Computed values

## PdSi in P4/nmm
LDA results
volume: 13.7 Å³ per atom
expt.: PdSi (Pnma): volume = 14.65 Å³/atom (diffraction)

## BiAuSr in #194
PBE results
volume: 30.8 Å³ per atom
expt.: volume = 28.80 Å³/atom (diffraction)

## RuWNb2N3 in #44
PET-MAD-S 1.6 (machine-learned potential) results
volume: 11.4 Å³ per atom

## Ti2WGe6 in C222
PBEsol results
volume: 15.2 Å³ per atom

## GaSe in #194
PBE results
volume: 21.4 Å³ per atom
expt.: GaSe (P-6m2): volume = 24.14 Å³/atom (diffraction)

## Ag2O3 in #43
r2SCAN results
volume: 12.5 Å³ per atom
expt.: volume = 12.36 Å³/atom (diffraction)

## ZnMgGeSiN4 in #1
PET-OMat-S (machine-learned potential) results
volume: 11.3 Å³ per atom

## PbSn3Pd8Ge4 in #8
PBE results
volume: 18.8 Å³ per atom

## SrBa3 in #225
PBE results
volume: 60.9 Å³ per atom

## NiAs-type TiS
SevenNet-l3i5 (machine-learned potential) results
volume: 14.8 Å³ per atom
expt.: volume = 15.18 Å³/atom (diffraction)

## NiCoFe in #12
MACE-MPA-0 (machine-learned potential) results
volume: 11.3 Å³ per atom

## In3GaSe4 in Pm
MACE-MPA-0+D3(BJ) (machine-learned potential) results
volume: 28.9 Å³ per atom

## InSc3N4 in #166
PBEsol results
volume: 11.5 Å³ per atom

## Cu3Ni in Pm-3m
PBE results
volume: 11.7 Å³ per atom

## Ga2AlAs3 in Imm2
r2SCAN results
volume: 22.8 Å³ per atom

## Ru2MoW3 in #38
r2SCAN results
volume: 15.2 Å³ per atom

## YScO3 in #12
SevenNet-l3i5 (machine-learned potential) results
volume: 13.9 Å³ per atom

## TiO2 in Pnma
Buckingham (force field) results
remark: doubtful: it relaxed to a cell whose proportions differ from the given one's by over 8%
volume: 17.1 Å³ per atom
expt.: TiO2 (P42/mnm): volume = 10.38 Å³/atom (diffraction)

## osbornite (TiN)
PET-MAD-S 1.6 (machine-learned potential) results
volume: 9.5 Å³ per atom
expt.: volume = 9.51 Å³/atom (diffraction)

## RbH2PO4 in #11
AM05 results
volume: 13.3 Å³ per atom
expt.: volume = 13.58 Å³/atom (diffraction)

## cubic perovskite SnCaO3 in #221
PBE results
volume: 13.4 Å³ per atom
expt.: volume = 12.28 Å³/atom (diffraction)

## SnGe4C in #156
PBE results
volume: 22.5 Å³ per atom

## Ir6YLuB3C in #187
RPBE results
volume: 13.6 Å³ per atom

## NiFeSi2 in #4
PBE results
volume: 11.1 Å³ per atom

## NbTa2CN2 in #38
LDA results
volume: 11.3 Å³ per atom

## CsCl-type CoSi in Pm-3m
PET-OMat-S (machine-learned potential) results
volume: 10.8 Å³ per atom

## AlMn2As in #4
CHGNet 0.3.0 (machine-learned potential) results
volume: 13.1 Å³ per atom

## LaMnSi in P4/nmm
PBE results
volume: 20.9 Å³ per atom

## Cu2ThGe2 in #139
PBEsol results
volume: 17.1 Å³ per atom

## hexagonal GeO2
SevenNet-l3i5+D3(BJ) (machine-learned potential) results
volume: 13.8 Å³ per atom
expt.: volume = 13.54 Å³/atom (298 K, diffraction)

## EuB6 in #221
PET-OMat-S (machine-learned potential) results
volume: 10.3 Å³ per atom
expt.: volume = 10.51 Å³/atom (diffraction)

## scheelite-type NaO4I
r2SCAN results
volume: 13.9 Å³ per atom
expt.: volume = 14.18 Å³/atom (diffraction)